Computed values

Within PBEsol, calcite lutetium borate (R-3c) ((0001) in-plane biaxial strain of -2%) is found to have a volume per atom of 11 Å^3/atom. When unstrained LuBO3 (R-3c) is measured, the volume is 11.31 Å³/atom (diffraction).
Within PBEsol, LuS2 (P4/nmm) is found to have a volume per atom of 18 Å^3/atom.
Si3Ge5 (Cm) was studied in GFN1-xTB (tight binding), where its volume per atom equals 23 Å^3/atom.
Within r2SCAN, SnGeSe2 (R-3m) is found to have a volume per atom of 25 Å^3/atom.
Within MACE-MPA-0 (machine-learned potential), BiInCuZr (P4/nmm) ((001) in-plane biaxial strain of +2%) is found to have a volume per atom of 22 Å^3/atom.
Within MACE-MPA-0 (machine-learned potential), Sn2MgCdO6 (R3) is found to have a volume per atom of 13 Å^3/atom.
33R-silicon carbide (R3m) was studied in PET-OMat-S (machine-learned potential), where its volume per atom equals 10 Å^3/atom. When SiC (P3m1) is measured, the volume is 10.34 Å³/atom (diffraction).
Within PBEsol+D3(BJ), BeLiAs (P4/nmm) ((110) in-plane biaxial strain of +1.5%) is found to have a volume per atom of 14 Å^3/atom. As measured, unstrained BeLiAs (P4/nmm) has a volume of 14.57 Å³/atom (diffraction).
omega-niobium (P6/mmm) was studied in RPBE, where its volume per atom equals 19 Å^3/atom. Measurements on Nb (Im-3m) find a volume of 18.07 Å³/atom (diffraction).
Within r2SCAN, CdHgSTe (P-4m2) is found to have a volume per atom of 30 Å^3/atom.
Within MEAM (force field), MnFe2Ni3 (Pmmm) (+1.5% biaxial strain in the (100) plane) is found to have a volume per atom of 12 Å^3/atom.
Pb3Zn3STe5 (P3m1) was studied in PBEsol+D3(BJ), where its volume per atom equals 34 Å^3/atom.
TiPtSi (Pnma) was studied in PBEsol, where its volume per atom equals 15 Å^3/atom.
Within AM05, rocksalt germanium selenide (Fm-3m) (external pressure of 2 GPa) is found to have a volume per atom of 22 Å^3/atom. Measurements on GeSe (Pnma) at ambient pressure find a volume of 22.57 Å³/atom (diffraction).
Zr3HfSe8 (I-42m) was studied in PBEsol, where its volume per atom equals 23 Å^3/atom.
Within r2SCAN, BeNi (Pm-3m) is found to have a volume per atom of 9 Å^3/atom.
Within MACE-MPA-0 (machine-learned potential), Pt2Pd3Fe5 (R-3m) is found to have a volume per atom of 14 Å^3/atom.
Within r2SCAN, Na3B2Ta2NbO12 (Amm2) is found to have a volume per atom of 13 Å^3/atom.
CrW2CN2 (Amm2) was studied in LDA, where its volume per atom equals 9 Å^3/atom.
Within PBE, Ta2NbC3 (P-3m1) is found to have a volume per atom of 11 Å^3/atom.
Hf2TiN3 (P-3m1) was studied in PBEsol, where its volume per atom equals 11 Å^3/atom.
AlGaSc4As6 (P3m1) was studied in r2SCAN, where its volume per atom equals 26 Å^3/atom.
PdZrS4 (P2/m) was studied in LDA, where its volume per atom equals 19 Å^3/atom.
TiHfPb2O6 (Pmm2) ((001) in-plane biaxial strain of -0.8%) was studied in PBE, where its volume per atom equals 14 Å^3/atom.
zincblende indium phosphide (F-43m) was studied in GFN1-xTB (tight binding), where its volume per atom equals 27 Å^3/atom. When InP (F-43m) is measured, the volume is 25.41 Å³/atom (diffraction).
Within PBE, PtCoRuSi6 (Imm2) ((100) in-plane biaxial strain of +1.5%) is found to have a volume per atom of 15 Å^3/atom.
Within CHGNet 0.3.0 (machine-learned potential), NiFeB2 (Pmn21) is found to have a volume per atom of 8 Å^3/atom.
TaHfSi (Pnma) was studied in AM05, where its volume per atom equals 17 Å^3/atom.
Ge2ZrTiO6 (Fm-3m) was studied in LAK, where its volume per atom equals 13 Å^3/atom.
Pb3Ge3WO12 (R3) was studied in CHGNet 0.3.0 (machine-learned potential), where its volume per atom equals 18 Å^3/atom.
magnesium selenate (Cmcm) ((001) in-plane biaxial strain of +1.5%) was studied in PBEsol+D3(BJ), where its volume per atom equals 12 Å^3/atom.
Within SevenNet-0 (machine-learned potential), AlGa2BN4 (Pm) ((001) in-plane biaxial strain of -3%) is found to have a volume per atom of 9 Å^3/atom.